Calculations on A15 V3Sn (Pm-3n) with SevenNet-l3i5 (machine-learned potential) yield an average volume per atom of 15 Å3/atom. As measured, V3Sn (Pm-3n) has a volume of 15.35 Å³/atom (diffraction).